Calculated properties

Experimentally, Cu3PSe4 (Pmn21) has a band gap of 1.4 eV (powder, 295 K, diffuse reflectance). With DD-r2SCANH with spin-orbit coupling, we obtain for enargite-type Cu<sub>3</sub>PSe<sub>4</sub> a calculated energy gap of 0.79 eV. Calculations on Pb<sub>3</sub>Rh<sub>2</sub> in R-3c, No. 167 with r2SCAN yield a magnetic moment of 0.00 μ_B/atom. With r2SCAN+rVV10, we obtain for SbAsTeSe<sub>2</sub> in R3m, No. 160 an elastic shear modulus of 23 GPa and a Young's modulus of 58 GPa. With OFR2, we obtain for Pd<sub>3</sub>Ni<sub>7</sub> in C2/m, No. 12 a largest local moment of 0.82 μ_B, a magnetization of 0.60 T, a Fermi-level spin polarization magnitude of 79 % and a ferromagnetic stabilization energy relative to the lowest competing magnetic order of 37 meV per magnetic atom. With r2SCAN+rVV10, we obtain for Ga<sub>2</sub>AgLiSe<sub>4</sub> in I-4, No. 82 a ΔE<sub>f</sub> of -0.78 eV per atom. With r2SCAN, we obtain for the (10-12) surface of V2GeC in P63/mmc a specific surface energy of 2.11 J m-2. Calculations on SrReO4 in P21/c with r2SCAN yield a volume per atom of 14.4 Å³ per atom. As measured, Al2Sr3O6 (Pa-3) has a formation enthalpy of -3544.7 kJ/mol, or -3.3398 eV/atom (298 K). With r2SCAN, we obtain for Al<sub>2</sub>Sr<sub>3</sub>O<sub>6</sub> in C2/m, No. 12 a ΔE<sub>f</sub> of -2.97 eV per atom. With r2SCAN, we obtain for CuGe2P3 in Cc a magnetic moment of 0.00 μ_B/atom. With r2SCAN, we obtain for Sn<sub>8</sub>FePr<sub>4</sub>(113) surface in Pmm2, No. 25 a specific surface energy of 0.84 J m-2. Calculations on ZrHf<sub>5</sub>C<sub>4</sub>(100) surface in C2/m, No. 12 with r2SCAN yield a WF of 3.24 eV. Calculations on Ni<sub>7</sub>Ca<sub>3</sub>B<sub>2</sub>(10-11) surface in R-3m, No. 166 (spin-restricted) with r2SCAN yield a WF of 2.91 eV. Calculations on Ca<sub>2</sub>NH in R-3m, No. 166 with r2SCAN yield a ΔE<sub>f</sub> of -0.95 eV per atom. With HSEsol, we obtain for SnBeAg<sub>2</sub>Te<sub>4</sub> in I-4, No. 82 a calculated energy gap of 1.13 eV. In experiments on HgGa2Se4 (I-4), the bulk modulus is 39 GPa (powder, high-pressure XRD to 13.2 GPa in methanol-ethanol). With AFQMC on the volume (with the RPA's size correction), we obtain for defect chalcopyrite HgGa2Se4 in I-4 an AFQMC bulk modulus of 44.5 GPa, a V<sub>AFQMC</sub> of 25.23 Å³ per atom and a volume correction ΔV/V from AFQMC of -3.5 %. Calculations on MnPt2 in I41/amd with r2SCAN yield a ΔE<sub>f</sub> of -0.60 eV per atom. Calculations on fresnoite-type V<sub>3</sub>Cs<sub>2</sub>O<sub>8</sub> with r2SCAN yield an elastic shear modulus of 22 GPa and a Young's modulus of 56 GPa. With r2SCAN, we obtain for Os<sub>3</sub>Ta in P6<sub>3</sub>/mmc, No. 194 a ΔE<sub>f</sub> of -0.12 eV per atom. Calculations on tetragonal InAgS<sub>2</sub>(211) surface with r2SCAN yield a specific surface energy of 0.55 J m-2. With G₀W₀@r2SCAN, we obtain for In<sub>2</sub>O<sub>5</sub>P in P-1, No. 2 a calculated E<sub>g</sub>,dir − E<sub>g</sub> (G0W0, no excitonic effects) of 0.20 eV. Calculations on VTi<sub>15</sub>O<sub>24</sub>(01-1) surface in P1, No. 1 with r2SCAN yield a specific surface energy of 1.45 J m-2. Calculations on Al<sub>2</sub>Ir<sub>2</sub>Eu in P4/nmm, No. 129 with r2SCAN yield a ΔE<sub>f</sub> of -0.87 eV per atom. Calculations on InNiO<sub>3</sub> in Pnma, No. 62 with HSE06 yield a ΔE<sub>f</sub> of -1.27 eV per atom. Calculations on AgGaMo2O8 in C2/c with r2SCAN yield a volume per atom of 11.5 Å³ per atom.